DFT results

According to hybrid DFT (HSE06), tetragonal KAlH4 (I41/a, no. 88) has a mean atomic volume of 15 A^3/atom. In the lab, KAlH4 (I41/a) shows a volume of 15.62 Å³/atom (diffraction).

At the r2SCAN+rVV10 level, LiAgAl2S4 (I-4) shows a mean atomic volume of 20 A^3/atom.

At the DFT-PBE level, CuPtO2 (Pmmm) shows a mean atomic volume of 12 A^3/atom.

At the DFT (r2SCAN) level, monoclinic Y2In3N5 (P21, no. 4) shows a mean atomic volume of 17 A^3/atom.

At the r2SCAN+rVV10 level, Mg3V2O6 (C2/m) shows a mean atomic volume of 10 A^3/atom.

At the r2SCAN+rVV10 level, orthorhombic Ba2BiInTe5 (Cmc21, no. 36) shows a mean atomic volume of 37 A^3/atom.

According to r2SCAN+rVV10, CrO3 (R3) has a mean atomic volume of 15 A^3/atom. In experiments on CrO3 (Ama2), the volume is 14.71 Å³/atom (diffraction).

According to DFT-PBE, USeS (Pnma) has a mean atomic volume of 22 A^3/atom.

At the DFT (r2SCAN) level, monoclinic LuYF6 (P21/m, no. 11) shows a mean atomic volume of 12 A^3/atom.

According to DFT (r2SCAN), monoclinic Cs3RbCd2O4 (P21, no. 4) has a mean atomic volume of 23 A^3/atom.

At the DFT (r2SCAN) level, HgReF6 (R-3) shows a mean atomic volume of 15 A^3/atom.

At the r2SCAN+U level, CsMnF4 (P4/mbm) shows a mean atomic volume of 16 A^3/atom. In experiments on CsMnF4 (P4/nmm), the volume is 16.66 Å³/atom (diffraction).

At the DFT (r2SCAN) level, CaNp2B6 (Cmmm) shows a mean atomic volume of 12 A^3/atom.

At the DFT (r2SCAN) level, orthorhombic KGeH3 (Pnma, no. 62) shows a mean atomic volume of 17 A^3/atom.

According to DFT (r2SCAN), tetragonal WCo2Ir4Ga (P4/mmm, no. 123) has a mean atomic volume of 14 A^3/atom.

According to DFT (r2SCAN), orthorhombic RbOH (Cmcm, no. 63) has a mean atomic volume of 17 A^3/atom.